crystal & symmetry & case & theory & result & experiment \\
\hline
ZrTa₂C₂(011) & #71 & - & r2SCAN+rVV10 & E_surf 3.02 J/m² & - \\
antiperovskite Sr₃PbO & - & - & DFT-r2SCAN & G 39 GPa; Young's modulus (Y) 92 GPa & - \\
YMg2Pt & Cmcm & - & r2SCAN+rVV10 & net magnetization 0.00 μ_B/atom & - \\
Ag2HgGeTeSe3 & Cm & - & DFT-r2SCAN & volume per atom 27.8 Å³ per atom & - \\
SrBe₃O₄ & #190 & - & derived from a search for surface states (r2SCAN) & surface-to-bulk band gap ratio (semilocal DFT) 77 % & - \\
Cu₈Ga₇AlO₁₆ & #12 & - & r2SCANh & theoretical fundamental gap including spin–orbit effects 2.30 eV; calculated density 6.21 g/cm3; energy relative to competing phases 3 meV per atom & - \\
rorisite (calcium chlorofluoride) & - & - & DFT-r2SCAN & calculated density 3.06 g/cm3; energy relative to competing phases -28 meV per atom; crystal binding energy relative to isolated atoms 4.94 eV per atom & - \\
ThSbTe(001) & #129 & - & DFT-r2SCAN & workfunction 3.88 eV & - \\
BaPd(SeO₃)₂ & #15 & - & DFT-HSE06 & theoretical direct band gap 3.79 eV; theoretical fundamental gap including spin–orbit effects 3.45 eV; calculated density 4.70 g/cm3; energy relative to competing phases -18 meV per atom & band gap = 2.15 eV (powder, diffuse reflectance absorption edge) \\
DyCoB & #129 & - & r2SCAN+rVV10 & interlayer sliding barrier 25.12 meV/Å²; interlayer slip barrier (harder-to-shear interface if there are two) 25.12 meV/Å² & - \\
Mg₁₁Mn₂O₁₃ & #2 & - & r2SCAN+U & bulk elastic modulus 165 GPa & - \\
La₅In₂(51-1) & #15 & - & DFT-r2SCAN & E_surf 0.78 J/m² & - \\
Mg₂TeO₅ & #15 & - & DFT-HSE06 & smallest vertical energy difference, up to 5 eV, between the electron band and the next band near the conduction band edge in HSE06 2.08 eV & - \\
Li₅AlSi₂O₈ & #5 & - & r2SCAN+rVV10 & net magnetization 0.00 μ_B/atom & - \\
AgTeO₃ & #11 & - & the study of doping limits (r2SCAN+rVV10, against HSE06's band edges) & lowest Fermi level attainable by p-type doping, referenced to the VBM 0.96 eV & - \\
La₇TmNb₂₄O₇₂ & #8 & without spin polarization & DFT-r2SCAN & formation energy -3.11 eV per atom & - \\